Calculated properties

Compound	Symmetry	System	experimental value	Functional	Remark	Calculated band gap [eV]
GeSi3	Fmm2, orthorhombic	-1% uniaxial strain along [001]	-	DFT (PBEsol)	-	0.00
ZnO	-	sheet	-	DFT-LDA	-	0.90
InGa2ScN4	P-42m, tetragonal	-1% uniaxial strain along [100]	-	GLLB-SC	-	3.13
ZrWN2	P-6m2, hexagonal	at 7.5 GPa	-	DFT (PBEsol)	-	0.00
RbCdClI2	P4/mmm, tetragonal	at 4 GPa	-	HSE06 hybrid DFT	-	1.29
In5BN6	P3m1, trigonal	-	-	HSEsol	-	0.73
LaBiAl2O6	P4/nbm, tetragonal	-	-	r2SCAN meta-GGA	-	3.43
Li2NbPO6	R3, rhombohedral	-	-	r2SCAN meta-GGA	-	3.52
Sn2BrI3	P3m1, trigonal	-	-	GW (G0W0@PBE)	-	2.49
PbAl2ZrO6	I-42m, tetragonal	at 20 GPa	-	HSE06@PBE	-	2.82
2H-ScCuO2	P63/mmc	-	ScCuO2 (phase not stated): optical gap = 3.3 eV	optB88-vdW	-	2.44
ZrTiO4	P63mc, hexagonal	-	ZrTiO4 (alloy, Pbcn): band gap = 3.65 eV (diffuse reflectance at room temperature)	DFT (PBEsol)	doubtful	3.98
CuCNTe	R3m, rhombohedral	-	-	r2SCAN meta-GGA	-	1.49
Cs3NbAl2C3	P-62m	+2.25% shear strain between [1-100] and [11-20]	-	DFT (PBE)	-	0.00
WTe2	-	nanosheet, +1% biaxial strain in its plane	-	DFT (PBEsol)	-	1.09
rhombohedral perovskite LaAlO3	-	-	band gap = 5.6 eV (single crystal, optical measurement)	HSEsol	-	5.47
Hf4Sn2SiGeO16	P-4m2, tetragonal	+1.6% uniaxial strain along [110], other dimensions held	-	TPSS	-	3.34
LaAg2	P6/mmm, hexagonal	on the lattice of LaCu2	-	SCAN	-	0.00
In6TeSe2S3	Cm, monoclinic	-3.6% uniaxial strain along [100], other dimensions held	-	r2SCAN+D3(BJ)	-	1.03
CdHgSSe	P3m1, trigonal	-	-	vdW-DF-cx	doubtful: the gap is so narrow that the bands may be crossed or inverted	0.13
Cu3CSe	Amm2, orthorhombic	+1.6% uniaxial strain along [010]	-	DFT (PBE)	-	0.00
Ru7Rh3	P-6m2, hexagonal	-	-	DFT (PBEsol)	-	0.00
Cd3Mg3S4Se2	P3m1, trigonal	-	-	PBE+D3	-	1.23
Al2NP	P3m1, trigonal	at 15 GPa	-	HSEsol	-	0.20